First-principles data

Task: estimate the LDA result for germanium monoxide (P2_13, No. 198).
Answer: atomic volume 13.5 Å³ per atom

Task: estimate the HSE06 result for Ti4Ni4In2BiSb (I-4, No. 82).
Answer: atomic volume 17.3 Å³ per atom

Task: estimate the rVV10 result for Hf2TiS4Se2 (P3m1, No. 156).
Answer: atomic volume 22.8 Å³ per atom

Task: estimate the HSE12s result for Sc6AlN7 (Immm, No. 71) (under biaxial strain of +1.6% in the (001) plane).
Answer: atomic volume 11.1 Å³ per atom

Task: estimate the revTPSS result for HfNbMo2 (Pm, No. 6).
Answer: atomic volume 17.2 Å³ per atom

Task: estimate the HSE06 result for AgBGeO4 (I-4).
Answer: atomic volume 12.0 Å³ per atom

Task: estimate the BLYP result for PtSi4C4Sn (P3m1, No. 156) (under biaxial strain of +1.5% in the (11-20) plane).
Answer: atomic volume 14.0 Å³ per atom

Q: What does PBEsol give for W2IrPt (Pmmm, No. 47)?
A: The atomic volume is 14.9 Å³ per atom.

Q: What does BEEF-vdW give for Te2Se (P6_3mc, No. 186) (3 GPa)?
A: The atomic volume is 29.3 Å³ per atom.

Q: What does PET-MAD-S 1.6 (machine-learned potential) give for Mg2ZnAs2 (P3m1, No. 156) (under biaxial strain of -2.25% in the (0001) plane)?
A: The atomic volume is 19.5 Å³ per atom.

Task: estimate the HSE06 result for Hg5S4Se (I4/mmm, No. 139).
Answer: atomic volume 21.5 Å³ per atom

Q: What does vdW-DF3-opt1 give for Pd6CuAu2Zn3 (Cmmm, No. 65)?
A: The atomic volume is 14.5 Å³ per atom.

Q: What does r2SCAN give for RbAg3Te2 (P-3m1) (-0.8% biaxial strain in the (0001) plane)?
A: The atomic volume is 36.5 Å³ per atom.
Measurements on unstrained RbAg3Te2 (C2/m) find a volume of 28.47 Å³/atom (diffraction).

Task: estimate the r2SCAN result for Cs2Sn2Br4ClI (Amm2).
Answer: atomic volume 40.2 Å³ per atom

Q: What does PET-MAD-S 1.6 (machine-learned potential) give for Zn3HgSe4 (Amm2, No. 38)?
A: The atomic volume is 25.7 Å³ per atom.

Q: What does EAM (force field) give for Ti3Ni2Au3 (P-62m, No. 189) (remark: doubtful: it relaxed to a cell whose proportions differ from the given one's by over 8%)?
A: The atomic volume is 16.3 Å³ per atom.

Task: estimate the WC result for infinite-layer CaCuO2 (under biaxial strain of +1.6% in the (110) plane).
Answer: atomic volume 11.9 Å³ per atom

Task: estimate the HSE06 result for Cd2GeSiAs4 (I-4) (at 3 GPa).
Answer: atomic volume 23.6 Å³ per atom

Q: What does MACE-MPA-0 (machine-learned potential) give for strontium carbonate (R3m, No. 160)?
A: The atomic volume is 13.7 Å³ per atom.
As measured, SrCO3 (Pnma) has a volume of 12.76 Å³/atom (diffraction).

Task: estimate the PBEsol result for tetragonal silicon disulfide (I-42d, No. 122) (uniaxially strained by +0.5% along [100]).
Answer: atomic volume 21.8 Å³ per atom
As measured, unstrained SiS2 (I-42d) has a volume of 21.34 Å³/atom (diffraction).

Q: What does LDA give for Ba2Cu (P-3m1, No. 164)?
A: The atomic volume is 42.2 Å³ per atom.

Q: What does HSE06 give for SrAuZnSi2 (F222, No. 22)?
A: The atomic volume is 19.4 Å³ per atom.

Task: estimate the WC result for BaAuSi3 (I4mm, No. 107).
Answer: atomic volume 20.3 Å³ per atom

Task: estimate the HSE06 result for stannite-type Cu2CdSnTe4.
Answer: atomic volume 30.5 Å³ per atom